| Compound | Space group | Functional | Atomic volume [A^3/atom] | experimental value |
|---|---|---|---|---|
| PtPd2 | I4/mmm, No. 139 | DFT (PBE) | 15 | - |
| CuPt-ordered Ga2AsSb | - | PET-MAD-S 1.6 (machine-learned potential) | 26 | - |
| tetragonal lanthanum oxychloride | - | SevenNet-l3i5+D3(BJ) (machine-learned potential) | 19 | volume 19.46 Å³/atom (diffraction) |
| Pb4TeSe3 | R3m | PET-MAD-S 1.6 (machine-learned potential) | 32 | - |
| Ga2Al2P3N | I-42m | DFT (LDA) | 17 | - |
| delafossite PdCoO2 | R-3m | DFT (PBE) | 11 | - |
| B6N3AsP2 | P31m, No. 157 | DFT (LDA) | 9 | - |
| TiSnSe4 | Pmn2_1, No. 31 | rVV10 | 25 | - |
| Ba2Pb2ZrNb3O12 | I4mm, No. 107 | MACE-MPA-0 (machine-learned potential) | 14 | - |
| B3 magnesium oxide | - | DFT (r2SCAN) | 12 | MgO (Fm-3m): volume 9.34 Å³/atom (diffraction) |
| stishovite (silica) | - | MACE-MPA-0 (machine-learned potential) | 8 | volume 7.79 Å³/atom (diffraction) |
| Cd2STe | P3m1 | DFT (PBEsol) | 29 | - |
| Co2SbAsS2 | P2_1, No. 4 | DFT (PBE) | 16 | - |
| ScInSi2O7 | C2, No. 5 | PW91 | 12 | - |
| ScAl2InN4 | Cmmm | DFT (PBE) | 11 | - |
| HfMoN2 | P-6m2, No. 187 | SevenNet-0 (machine-learned potential) | 13 | - |
| zincblende SiGe | - | DFT (PBE) | 22 | - |
| InGa3Se4 | P2_1/m, No. 11 | r²SCAN+D3(BJ) | 26 | - |
| GaAlO3 | R32, No. 155 | DFT (PBEsol) | 9 | - |
| In2AlGaTe4 | P3m1 | MACE-MPA-0+D3(BJ) (machine-learned potential) | 33 | - |
| ZrAgZnC2 | I-4m2, No. 119 | r²SCAN+D3(BJ)-ATM | 19 | - |
| Ta3Hf3Ti2Si8 | Pmm2, No. 25 | DFT (PBE) | 16 | - |
| MgH2MoO5 | P-1, No. 2 | DFT (PBEsol) | 12 | volume 11.79 Å³/atom (diffraction) |
| Cs2NaAgF6 | I4/mmm, No. 139 | PET-MAD-S 1.6 (machine-learned potential) | 18 | - |
| Y2Al3In3N8 | R-3m, No. 166 | PET-OMAD-S+D3(BJ) (machine-learned potential) | 11 | - |
| lead bromide (PbBr2) | P6_3mc, No. 186 | r²SCAN+rVV10 | 35 | PbBr2 (Pnma): volume 30.34 Å³/atom (diffraction) |
| Al2Cl3F3 | Fmmm, No. 69 | SevenNet-l3i5 (machine-learned potential) | 18 | - |
| InB2Al3N6 | P1, No. 1 | DFT (LDA) | 10 | - |
| Ta3CN2 | Amm2, No. 38 | PET-OMAD-S (machine-learned potential) | 11 | - |
| Sr2PH | P3m1 | PET-OMAD-S (machine-learned potential) | 29 | - |
| BaSrH3NO6 | P-6 | MACE-MPA-0 (machine-learned potential) | 13 | - |
| TaAsO | P21/c | DFT (PBEsol) | 15 | - |